Simulation summary

| compound | symmetry | case | method | remark | result | experiment |
|---|---|---|---|---|---|---|
| ScTiTaO6 | P42nm | - | DFT-PBE | - | mean electron mass 2.03 electron masses | - |
| CoNiCu4 | R-3m | - | DFT-r2SCAN | doubtful: it includes the strain energy of another functional's geometry | energy of formation 0.55 eV per atom | - |
| alpha-MoO3 | - | uniaxial [100] strain of +2%, laterally clamped | rev-vdW-DF2 | - | mean distance to the nearest neighbour 1.770 Å; shortest distance from Mo to its first shell of neighbours 1.684 Å; longest distance from Mo to its first shell of neighbours 1.948 Å | - |
| α-Si3N4 | - | +3% (0001) biaxial strain, out-of-plane dimension fixed | r²SCAN0 | - | theoretical smallest direct gap 6.739 eV | unstrained Si3N4 (P31c): optical gap 5.6 eV (powder, diffuse reflectance edge) |
| In2AuSb3 | Imm2 | - | PET-OMat-S (machine-learned potential) | without LO-TO splitting | top optical phonon 153 cm⁻¹ | - |
| Sc2Ni2SnTe | R3m | - | DFT-PBEsol | - | elastic constant C33 192.4 GPa; elastic constant C44 67.55 GPa | - |
| Hf3Zr2O10 | R-3m | +4.5% biaxial strain in the (10-10) plane | PET-OMat-S (machine-learned potential) | - | volume 11.5 Å³ per atom | - |
| Li2TaNbO6 | R-3 | (0001) biaxial strain, ε = -1% | HSE06@PBE | - | theoretical smallest direct gap 4.892 eV | - |
| MnFePtNi | Pmm2 | (010) biaxial strain, ε = +1% | DFT-PBE | doubtful | net moment 0.00 μB per atom | - |
| KLiTaNbO6 | R3 | - | HSE06@PBE | - | theoretical band gap 4.51 eV | - |
| Sr2LaRuO6 | R-3 | - | LDA (VWN) | - | net moment 0.30 μB per atom | - |
| TiSiN2O | P21 | - | DFT-PBE | without LO-TO splitting | top optical phonon 928 cm⁻¹ | - |